Calculated properties

When Pd (Fm-3m) is calculated with r2SCAN+rVV10, the average volume per atom is 14.8 Å3/atom. Experimentally, it has a volume of 14.71 Å³/atom (diffraction).